Ba2MgAg3Zn4 in C222, Ga substituting for Zn (site 1 of 3), 1 in 12
functional: SOGGA
density of states within about 0.4 eV of the Fermi level: 0.579 states/eV per atom

NaAuC2 in P-6m2
functional: DFT (PBEsol)
volume: 22 Å³/atom

Ca3Au8Si3 in P-1, Pd substituting for Au (site 4 of 4), 1 in 16
functional: DFT (r2SCAN)
remark: doubtful: it includes the strain energy of another functional's geometry
substitution energy: -0.7 eV

Ca2Bi3 in C2/m, (110) surface, 12.0 Å film
functional: r²SCAN+SOC
remark: doubtful: it includes the strain energy of another functional's geometry
surface energy: 0.4 J/m2

ordered LiAl0.5Ga0.5Te1.25Se0.75 in P1, No. 1
functional: DFT (PBEsol)
electron effective mass: 0.48 m_e

NbRhAs2 in Pnma, No. 62, Ni_Rh defect, on 1 of 8 sublattice sites
functional: DFT (r2SCAN)
lattice constant a: 5.701 Å
lattice constant b: 3.548 Å
lattice constant c: 12.82 Å
mean distance from the doped site to its 5 nearest neighbours: 2.461 Å
change in volume per atom: -0.653 %

Ag2GeS3 in Cm, No. 8
functional: DD-RSH-CAM
calculated widest gap near the Fermi level: 2.189 eV
calculated gap between filled and empty levels: 2.189 eV
measured: Ag2GeS3 (Cmc21): band gap = 2.04 eV (powder, UV-vis diffuse reflectance)

Sr4ZnIn3 in P4/mmm, No. 123, (110) surface, film thickness 13.9 Å
functional: DFT (PBEsol)
calculated band gap: 0.0 eV